Computed values

Formula & Space group & Method & Volume [Å3/atom] & expt. \\
\hline
rock-salt AlSb & Fm$\bar{3}$m, No. 225 & DFT-PBEsol & 23.2 & AlSb (F-43m): volume = 28.86 Å³/atom (diffraction) \\
NbRu2Ni & P4/mmm & DFT-PBEsol & 13.5 & - \\